Simulation summary

MoTiSi3C5 (space group P3m1)
functional: r2SCAN
cell volume per atom: 11 A^3/atom

Ni2CuAl3 (space group P-3m1)
functional: EAM (force field)
cell volume per atom: 14 A^3/atom

Ca2HgO2Cl2 (space group C2/m)
functional: PBEsol
cell volume per atom: 20 A^3/atom

RbK2ScBr6 (space group R3)
functional: B1WC
cell volume per atom: 37 A^3/atom

Mn2CoIn (space group P4mm)
functional: r2SCAN
cell volume per atom: 15 A^3/atom

ordered RhCd0.5Hg1.5 (space group Cmmm), +1.5% uniaxial strain along [010]
functional: PET-OMat-S (machine-learned potential)
cell volume per atom: 19 A^3/atom

RbK2H2F (space group I4/mmm)
functional: LAK
cell volume per atom: 22 A^3/atom

Mg2Rh2P (space group P4/mbm)
functional: r2SCAN+SOC
cell volume per atom: 16 A^3/atom

La2NiAs2 (space group I4/mmm)
functional: PBEsol
cell volume per atom: 25 A^3/atom

ordered Mg0.4Hg0.6Te (space group I-4m2)
functional: r2SCAN
cell volume per atom: 35 A^3/atom

SrGaAlSe4 (space group P4/nbm)
functional: r2SCAN
cell volume per atom: 27 A^3/atom

In2Al2NP3 (space group Amm2)
functional: PBEsol
cell volume per atom: 20 A^3/atom

ordered Cs0.5Rb1.5KAs (space group P3m1), +2% uniaxial strain along [0001]
functional: PBEsol
cell volume per atom: 41 A^3/atom

ordered In0.2Sc0.2Al0.6N (space group R3m), -2.4% uniaxial strain along [0001]
functional: MACE-MPA-0 (machine-learned potential)
cell volume per atom: 12 A^3/atom

Ba4CuZn (space group P4/mmm)
functional: HSE06
cell volume per atom: 43 A^3/atom

MoNiAl2 (space group Fm-3m)
functional: HSE06
cell volume per atom: 13 A^3/atom

PdAuIn2 (space group P-3m1), -1.5% biaxial strain in the (0001) plane
functional: PET-OMat-S (machine-learned potential)
cell volume per atom: 22 A^3/atom

YSI (space group Pmmn)
functional: r2SCAN+D3(BJ)
cell volume per atom: 34 A^3/atom

cubic antiperovskite Na3TeH
functional: PET-MAD-S 1.6 (machine-learned potential)
cell volume per atom: 21 A^3/atom

Ir4In4AlB (space group C2/m)
functional: r2SCAN
cell volume per atom: 17 A^3/atom

Ca2AuSi (space group Fm-3m)
functional: r2SCAN
cell volume per atom: 23 A^3/atom

BaCu2O2 (space group I41/amd)
functional: HSE06
cell volume per atom: 17 A^3/atom
lab value: volume = 16.48 Å³/atom (diffraction)

ordered W1.5Mo1.5AlC2 (space group P-3m1)
functional: r2SCAN+SOC
cell volume per atom: 12 A^3/atom

Zn3STe2 (space group Cc)
functional: PET-OMAD-S (machine-learned potential)
cell volume per atom: 25 A^3/atom